| Crystal | Space group | Case | Theory | Remark | Bulk modulus [GPa] | measured |
|---|---|---|---|---|---|---|
| zincblende GaP | - | - | LAK | - | 80 | bulk modulus = 88.7 GPa |
| TiTaSi2 | Pmm2 | - | PET-MAD-S 1.6 (machine-learned potential) | - | 146 | - |
| GaAl6BN8 | P-42m | - | PET-OMAD-S (machine-learned potential) | - | 208 | - |
| RhPtAl2 | C2/m | - | PET-OMat-S (machine-learned potential) | - | 161 | - |
| Se | Pm-3m | - | r2SCAN+D3(BJ) | - | 81 | Se (hexagonal, P3121): bulk modulus = 9.1 GPa (298 K) |
| MgGeN2 | R3m | - | MACE-MPA-0 (machine-learned potential) | - | 123 | - |
| NiAg | R-3m | - | MACE-MPA-0 (machine-learned potential) | - | 123 | - |
| GeSn3O8 | P-4m2 | - | rigid-ion Morse (force field) | - | 182 | - |
| LaAg3Si2 | P6/mmm | - | PBE | - | 86 | - |
| SrGa2 | P6/mmm | - | PET-MAD-S 1.6 (machine-learned potential) | - | 47 | - |
| AlMoCo4 | F-43m | - | EAM (force field) | - | 143 | - |
| Zn2GaSc3O8 | R-3m | - | PBEsol | - | 165 | - |
| CuAu-ordered InGaSb2 | - | - | PBE | - | 40 | - |
| cubic SrTiO3 | - | - | revTPSS | - | 179 | bulk modulus = 176 GPa |
| LaPtBi | F-43m | cell parameters taken from LuPtBi | PBE | - | 137 | - |
| Sn7Ge3Si6 | Pm | - | PET-MAD-S 1.6 (machine-learned potential) | - | 56 | - |
| NiO | R-3m | - | PBE+U | - | 191 | bulk modulus = 203 GPa (powder, synchrotron x-ray diffraction to 8 GPa) |
| hexagonal GaN | - | - | PBEsol | - | 189 | bulk modulus = 210 GPa (hexagonal, Voigt average of measured single-crystal stiffnesses) |
| RuNiGe2 | P21 | - | MACE-MPA-0 (machine-learned potential) | - | 141 | - |
| TiNi2Au | Fm-3m | - | EAM (force field) | doubtful: the cell is unstable against strain in DFT | 135 | - |
| IrCo2PtSi4 | Pm | - | MACE-MPA-0 (machine-learned potential) | - | 189 | - |
| LaRuFe2O6 | R3 | - | PET-OMat-S (machine-learned potential) | - | 143 | - |
| TiWRu2 | P4/mmm | - | PET-OMat-S (machine-learned potential) | - | 250 | - |
| B2NP | R3m | - | GFN1-xTB (tight binding) | - | 214 | - |